First-principles data

PBEsol run on (110)-oriented Mn2NiAl3 surface (P4/mmm), 5.9 Å film finished: calculated energy gap = 0.00 eV
r²SCAN run on Nb2Se3 (P3m1), two-dimensional structure, 3 layers finished: calculated energy gap = 0.00 eV [observed: bulk Nb2Se3 (P21/m): band gap 0 eV (a metal, no gap)]
PBEsol run on BaIrCu (C2/m), (100) surface, 10.6 Å film finished: calculated energy gap = 0.00 eV
DSH run on Rb2CaZn2S4 (C2/m) finished: calculated energy gap = 4.40 eV
HSE06 run on TaIr (I41/amd) finished: calculated energy gap = 0.00 eV
PBEsol run on HfZrS6, two-dimensional structure finished: calculated energy gap = 0.94 eV
r²SCAN run on Sc6CN2, (100)-cut slab, about 14 Å thick (on the ordered crystal's own axes), with Al for the outermost Sc finished: calculated energy gap = 0.00 eV
HISS run on TlHClBr (Cm) finished: calculated energy gap = 4.50 eV
LDA run on BaCoRhGe2 (I-4m2) finished: calculated energy gap = 0.00 eV
HISS run on Cs2MnSnTe4 (Fddd) finished: calculated energy gap = 1.41 eV
r²SCAN+D3(BJ) run on WReTe4 (P-1), two-dimensional structure, 1 layer finished: calculated energy gap = 0.00 eV
HISS+SOC run on (100)-oriented TiRh2 surface (Cmmm), 7.6 Å film finished: calculated energy gap = 0.00 eV